Q: What does BEEF-vdW give for BaCaPF (space group P4/nmm)?
A: The mean atomic volume is 26.6 Å³/atom.

Q: What does HSE06 give for trigonal Be2LiNaSb2 (space group P-3m1, #164) (+3.6% uniaxial strain along [11-20])?
A: The calculated smallest direct gap is 1.834 eV, the energy difference ΔE with respect to the unstrained lattice is 8.699 meV/atom and the uniaxial stress (+ tensile, − compressive) is 3.733 GPa.

Task: estimate the PBEsol result for tetragonal Au3Mn4Rh (space group I4/mmm, #139) (remark: not the ground state; without LO-TO splitting).
Answer: highest phonon wavenumber at q = 0 (without LO–TO splitting) 239 cm^-1

Task: estimate the r²SCAN result for MgSc2SiN4 (space group I-42m).
Answer: lowest zone-center optical phonon frequency (negative if imaginary) 256.0 cm^-1, mean electronic dielectric constant ε∞ 5.363, long-wavelength index of refraction (isotropic average) 2.316 and signed birefringence (nε − nω) 0.032

Task: estimate the PET-MAD-S 1.6 (machine-learned potential) result for InGa2Al2P5 (space group Imm2).
Answer: Debye temperature from elastic constants 417.4 K

Task: estimate the WC result for cubic C2GeSnY6 (space group Fm-3m, #225).
Answer: density of states within about 0.2 eV of the Fermi energy 0.409 states/eV per atom

Task: estimate the PBEsol result for NbCoNiAl (space group F-43m) (at 6 GPa) (remark: without LO-TO splitting).
Answer: highest phonon wavenumber at q = 0 (without LO–TO splitting) 328 cm^-1

Q: What does r²SCAN give for zircon-type LuO4V (space group I41/amd, #141) (remark: without LO-TO splitting)?
A: The highest phonon wavenumber at q = 0 (without LO–TO splitting) is 924 cm^-1.
In the lab, it shows a highest zone-centre phonon of 899 cm⁻¹ (Raman).

Q: What does WC give for hexagonal Pt5Sr (space group P6/mmm, #191) (-2.4% biaxial strain in the (10-10) plane)?
A: The mean atomic volume is 18.0 Å³/atom.
When unstrained Pt5Sr (P6/mmm) is measured, the volume is 18.35 Å³/atom (diffraction).

Task: estimate the HISS result for hexagonal AlNiTi (space group P63/mmc, #194) (remark: without LO-TO splitting).
Answer: highest phonon wavenumber at q = 0 (without LO–TO splitting) 361 cm^-1

Q: What does LDA give for tetragonal Ca2InSn (space group P4/mmm, #123)?
A: The density of states within about 0.2 eV of the Fermi energy is 0.348 states/eV per atom.

Task: estimate the HISS result for tetragonal Pd2PtSc (space group P4/mmm, #123) (at 15 GPa) (remark: without LO-TO splitting).
Answer: highest phonon wavenumber at q = 0 (without LO–TO splitting) 251 cm^-1

Q: What does HSE06 give for tetragonal PbSb4SnZn2 (space group I-4, #82)?
A: The density of states within about 0.2 eV of the Fermi energy is 0.014 states/eV per atom.

Q: What does r2SCAN+rVV10 give for orthorhombic S2SnZn (space group Pmc21, #26)?
A: The bulk modulus B0 is 20 GPa.

Q: What does PBEsol give for tetragonal AlAsGa2Sb2 (space group I-4m2, #119) (-1% uniaxial strain along [110])?
A: The unit cell dimension a is 5.306 Å, the lattice parameter c is 9.043 Å, the ρ is 6.325 g/cm3, the mean nearest-neighbor separation is 2.732 Å, the smallest first-neighbour distance of gallium is 2.719 Å and the distance from gallium to the furthest atom in its first coordination sphere is 2.858 Å.

Q: What does LDA give for rhombohedral Al3In2P3Sb2 (space group R3m, #160) (on the lattice of Ga2Al3P3Sb2)?
A: The density of states within about 0.2 eV of the Fermi energy is 0.085 states/eV per atom.

Task: estimate the WC result for Al2NP (space group Pmc21).
Answer: mean atomic volume 14.9 Å³/atom

Task: estimate the optB88-vdW result for Cu3Au-type Ir3Ti.
Answer: lowest zone-center optical phonon frequency (negative if imaginary) 122.2 cm^-1

Task: estimate the PBEsol result for tetragonal CMnY2Zn (space group P4/mmm, #123).
Answer: mean atomic volume 17.7 Å³/atom

Task: estimate the PBEsol result for monoclinic F2InO6Se2Tl (space group Pm, #6).
Answer: formation enthalpy -1.22 eV/atom

Q: What does r²SCAN give for tetragonal Al2BaO4 (space group I41/a, #88) (remark: without LO-TO splitting)?
A: The highest phonon wavenumber at q = 0 (without LO–TO splitting) is 724 cm^-1.

Q: What does HSE06 give for tetragonal AlRu (space group P42/mmc, #131)?
A: The calculated VBM–CBM gap is 0.00 eV.
Experiment gives AlRu (Pm-3m) a band gap of 0 eV (metallic, no gap).

Task: estimate the SevenNet-l3i5 (machine-learned potential) result for CsWBr6 (space group R-3m).
Answer: mean atomic volume 38.4 Å³/atom

Task: estimate the PBEsol result for cubic BaF6Si (space group Fm-3m, #225) (+4.5% biaxial strain in the (001) plane, other dimensions held).
Answer: lowest zone-center optical phonon frequency (negative if imaginary) 54.32 cm^-1, mean electronic dielectric constant ε∞ 1.770, long-wavelength index of refraction (isotropic average) 1.330 and signed birefringence (nε − nω) 0.010

Task: estimate the LDA result for monoclinic Cd3HgSe3Te (space group Cm, #8).
Answer: formation enthalpy -0.34 eV/atom

Q: What does r²SCAN give for cubic Hf2RhRu (space group Fm-3m, #225)?
A: The ρ is 13.67 g/cm3, the mean nearest-neighbor separation is 2.807 Å, the unit cell dimension a is 6.483 Å and the mean distance between the rhodium site and the 8 closest atoms is 2.807 Å.

Q: What does PBEsol give for ZnZrTa (space group Cmme)?
A: The ρ is 10.54 g/cm3, the mean nearest-neighbor separation is 2.774 Å, the unit cell dimension a is 3.916 Å, the cell length b is 4.195 Å, the lattice parameter c is 12.95 Å and the mean distance between the zinc site and the 14 closest atoms is 2.967 Å.

Task: estimate the LDA result for Li5AgCu4 (space group Cmmm) (-0.75% uniaxial strain along [100]).
Answer: density of states within about 0.2 eV of the Fermi energy 0.298 states/eV per atom

Task: estimate the HISS result for tetragonal AlGaIr4Si2Sr4 (space group I4mm, #107).
Answer: mean atomic volume 23.7 Å³/atom

Task: estimate the PBEsol result for hexagonal N6Nb3Ta2V (space group P-6m2, #187).
Answer: density of states within about 0.4 eV of the Fermi energy 0.275 states/eV per atom, shear modulus (VRH average) 205.5 GPa, Young's modulus (Voigt–Reuss–Hill average) 514.5 GPa, single-crystal elastic constant C11 628.4 GPa, single-crystal elastic constant C12 216.2 GPa and single-crystal elastic constant C13 189.1 GPa

Q: What does SevenNet-l3i5 (machine-learned potential) give for tetragonal PtRhTaZn (space group I-4m2, #119)?
A: The bulk modulus B0 is 203 GPa.

Task: estimate the DD-r2SCANH result for rhombohedral Ge2NiPtTi2 (space group R3m, #160) (+2% uniaxial strain along [0001]).
Answer: calculated smallest direct gap 1.524 eV